{"compound": "triclinic Ge3N4O2Ti", "space_group": "P1", "method": "HSE06 hybrid DFT", "bulk modulus B [GPa]": 91}
{"compound": "orthorhombic MnNb2Ta2", "space_group": "Fmmm", "method": "r2SCAN+rVV10", "atomic volume [Å³ per atom]": 16.3}
{"compound": "orthorhombic ordered TiSi0.5Ge0.5", "space_group": "Pmmm", "method": "BEEF-vdW", "DOS near EF (about ±0.2 eV) [states/eV per atom]": 0.605, "average electron speed at the Fermi level [10⁵ m/s]": 3.588, "intraband plasma frequency ωp (isotropic average) [eV]": 4.681, "⟨ρλ⟩ (orientational average) [10⁻¹⁶ Ω m²]": 11.49}
{"compound": "tetragonal Cu2InMgZr8", "space_group": "I4/mmm", "method": "HISS", "DOS near EF (about ±0.4 eV) [states/eV per atom]": 0.562, "maximum zone-centre phonon frequency ω_max of the modelled cell [cm^-1]": 269.5}
{"compound": "half-Heusler IrNbSn", "method": "DFT (PBEsol)", "atomic volume [Å³ per atom]": 19.5}
{"compound": "orthorhombic Cl3Cs2FH2", "space_group": "Fmm2", "system": "+1.2% uniaxial strain parallel to [100]", "method": "DFT-LDA", "E_strain [meV/atom]": 0.185, "longitudinal stress in uniaxial tension (+) or compression (−) [GPa]": 0.200}
{"compound": "Ti2Al", "space_group": "P-62m", "method": "DFT (PBEsol)", "DOS near EF (about ±0.2 eV) [states/eV per atom]": 0.711}
{"compound": "Cu2Ga2STe3", "space_group": "C2", "system": "+2% biaxial strain in the (001) plane, other dimensions held", "method": "DFT (PBEsol)", "lowest Γ-point phonon frequency excluding acoustic modes (imaginary reported as negative) [cm^-1]": 62.82}
{"compound": "orthorhombic PdPtW", "space_group": "Cmcm", "system": "+3.6% biaxial (100) strain at constant perpendicular cell length", "method": "r2SCAN meta-GGA", "DOS near EF (about ±0.2 eV) [states/eV per atom]": 0.625, "E_strain [meV/atom]": 74.34, "average of the two in-plane principal stresses (tension taken as positive) [GPa]": 19.99}
{"compound": "2H-GaS", "system": "+3% uniaxial strain parallel to [11-20]", "lab value": "unstrained GaS (hexagonal layered, P63/mmc): highest zone-centre phonon 360 cm⁻¹ (300 K, Raman spectroscopy)", "method": "DFT-LDA", "remark": "without LO-TO splitting", "highest Γ-point phonon frequency [cm^-1]": 368}
{"compound": "NaNiO2", "space_group": "P21/c", "lab value": "NaNiO2 (monoclinic Jahn-Teller distorted layered structure, C2/m): ordered moment 1 μB (powder, for Ni, neutron diffraction)", "method": "vdW-DF-C09", "DOS near EF (about ±0.2 eV) [states/eV per atom]": 0.221, "spin polarization near EF [%]": 92.45, "maximum spin magnetic moment on a single atom [μB]": 0.711}
{"compound": "calcium ferrite-type In2O4Sr", "system": "biaxial ε∥ = -0.8%, (001) plane", "lab value": "unstrained In2O4Sr (tunnel structure, Pnma): band gap 3.6 eV", "method": "HSE06 hybrid DFT", "computed smallest direct gap [eV]": 3.609}
{"compound": "211 MAX phase AlCV2", "system": "-1.5% biaxial (11-20) strain at constant perpendicular cell length", "lab value": "unstrained AlCV2 (MAX phase, P63/mmc): band gap 0 eV (a metal, no gap)", "method": "TM", "computed VBM–CBM gap [eV]": 0.00}
{"compound": "Ti2Bi5Se12", "space_group": "C2/m", "method": "r2SCAN meta-GGA", "atomic volume [Å³ per atom]": 27.7}
{"compound": "orthorhombic CoSi", "space_group": "Immm", "system": "+3.38% [010]/[001] shear strain", "method": "vdW-DF3-opt1", "DOS near EF (about ±0.2 eV) [states/eV per atom]": 0.549, "average electron speed at the Fermi level [10⁵ m/s]": 2.977, "E_strain [meV/atom]": 5.446, "shear stress [GPa]": 4.468}
{"compound": "YNbSe4", "space_group": "C2/c", "system": "+1% biaxial strain in the (010) plane", "method": "PET-MAD-S 1.6 (machine-learned potential)", "atomic volume [Å³ per atom]": 25.2}